First-principles data

Calculations on cubic BAs (space group F-43m) (window: 700 1400) with DFT (PBEsol) yield a Raman efficiency of the most intense line between 700 and 1400 cm⁻¹ of 0.0 10⁻⁹ per cm and steradian, a total Raman dS/dΩ (non-LO modes, 700–1400 cm⁻¹) of 0.0 10⁻⁹ per cm and steradian and a maximum zone-center phonon frequency without the nonanalytic correction of 691 1/cm. In experiments on it, the highest zone-centre phonon is 698 cm⁻¹ (zinc blende, single crystal, 294 K, Raman spectroscopy).